Simulation summary

Sn$_3$S$_4$Se$_2$ [No. 164], Ga$_{\mathrm{Sn}}$ (next to 6 S), 1 of 12 replaced | PBE+D3(BJ) | theoretical maximum bandgap in the neighbourhood of the Fermi energy: 0.670 eV | theoretical E$_{gap}$ (HOMO-LUMO): 0.000 eV
ordered Ti$_{0.5}$Hf$_{0.5}$O$_2$ [No. 216], Ag$_{\mathrm{Hf}}$, 1 of 4 replaced | PBEsol | total spin magnetic moment of the cell: 3 μB | largest local magnetic moment (spin contribution): 0.787 μB
ordered Sn$_{0.2}$Si$_{0.8}$C [No. 119], Sn$_{\mathrm{i}}^{0}$, 50-atom supercell, referenced to the pure elements | PBE+D3 (remark: doubtful: it includes the strain energy of another functional's geometry) | formation energy: 10.61 eV
ordered In$_{0.5}$Ga$_{0.5}$Se$_{0.5}$Te$_{0.5}$ [No. 8], freestanding sheet, 2 monolayers | PBE+D3(BJ) | VBM depth below vacuum: 5.16 eV
Ni$_{23}$B$_6$ [No. 225] | optB88-vdW (remark: doubtful: it includes the strain energy of another functional's geometry) | E$_{form}$: -0.20 eV atom⁻¹
Ga$_6$Se$_3$TeS$_2$, freestanding sheet | HSE06 (remark: doubtful) | VBM depth below vacuum: 6.39 eV
AgCa [No. 166] | PET-OMat-S (machine-learned potential) | volume: 25.8 Å³/atom [measured: AgCa (Cmcm): volume 27.22 Å³/atom (diffraction)]
corundum-type In$_2$O$_3$ [No. 167] | rev-vdW-DF2 | theoretical electronic band gap: 0.97 eV [measured: band gap 3.0 eV (corundum type, approximate)]
SnTiZr$_2$Pb$_4$O$_{12}$ [No. 107] | LDA | volume: 13.4 Å³/atom
LaYAl6 [P-6m2], neutral Al interstitial, 48-atom cell, from the pure elements | SCAN (remark: doubtful: it includes the strain energy of another functional's geometry) | formation energy: 2.17 eV
ordered ZnS$_{0.25}$Se$_{0.25}$Te$_{0.5}$ [No. 8] | r2SCAN (remark: doubtful: it includes the strain energy of another functional's geometry) | E$_{form}$: -0.70 eV atom⁻¹
TiYGe [No. 129] | PBEsol | lattice parameter a: 4.011 Å | lattice parameter c: 7.584 Å | density: 5.699 g/cm^3 | average distance from each atom to its closest neighbor: 2.796 Å | separation of the closest pair of atoms: 2.727 Å [measured: a = 4.034, c = 7.6 Å (powder X-ray diffraction)]